| crystal | symmetry | case | method | remark | result | lab value |
|---|---|---|---|---|---|---|
| CdZn3S4 | P3m1 | -1.5% biaxial strain in the (0001) plane | DFT (PBEsol) | - | lattice parameter a 3.800 Å; c-axis lattice parameter 25.76 Å; mass density 4.504 g cm⁻³; mean nearest-neighbour distance 2.331 Å; minimum first-shell coordination distance d_min of S 2.302 Å; maximum first-shell S–neighbour separation r_max 2.500 Å | - |
| FeLi2P2Te6 | P312 | - | PET-OMat-S (machine-learned potential) | - | c44 5.48 GPa; Poisson's ratio (Hill) 0.274; isotropic aggregate VP 2.807 km/s; transverse acoustic velocity vT in polycrystalline form 1.566 km/s; Debye temperature from elastic constants 173.7 K | - |
| TiHfSi4 | Amm2 | - | DFT (PBE) | - | maximum first-shell Hf–neighbour separation r_max 3.013 Å | - |
| YNbO4 | P21/c | - | LAK | doubtful: it includes the strain energy of another functional's geometry | heat of formation -3.35 eV per atom | - |
| MoW3S8 | P-6m2 | +1% uniaxial strain parallel to [1-100] | PBE+D3(BJ) | - | average lateral strain -0.168 % | - |
| lanthanum yttriate | P3m1 | +1.5% uniaxial strain parallel to [0001] | hybrid DFT (HSE06) | - | calculated Eg 5.57 eV | - |
| indium(II) telluride | R3m | - | HSE06@PBE | - | calculated Eg 0.67 eV | InTe (tetragonal TlSe-type, I4/mcm): band gap = 0.4 eV (77 K, scanning tunnelling spectroscopy) |
| Al6N5Sb | Cm | - | MACE-MPA-0 (machine-learned potential) | - | average volume per atom 13.7 Å³/atom | - |
| Mo2SeTe3 | P3m1 | - | r2SCAN+rVV10 | - | lattice parameter a 3.481 Å; c-axis lattice parameter 13.90 Å; mass density 7.440 g cm⁻³; mean nearest-neighbour distance 2.661 Å | - |
| Ti2NbHfO8 | Cmm2 | +2% uniaxial strain parallel to [100] | DFT (PBE) | - | density of states within about 0.4 eV of the Fermi energy 0.343 states/eV per atom; spin polarization P close to the Fermi level 38.99 %; largest atomic spin magnetic moment 0.252 Bohr magnetons | - |
| AlGa5P6 | P3m1 | +1% uniaxial strain parallel to [1-100] | DFT (PBE) | - | average lateral strain -0.211 % | - |
| LaFeS3 | Pm-3m | - | SevenNet-l3i5 (machine-learned potential) | - | incompressibility 106 GPa | - |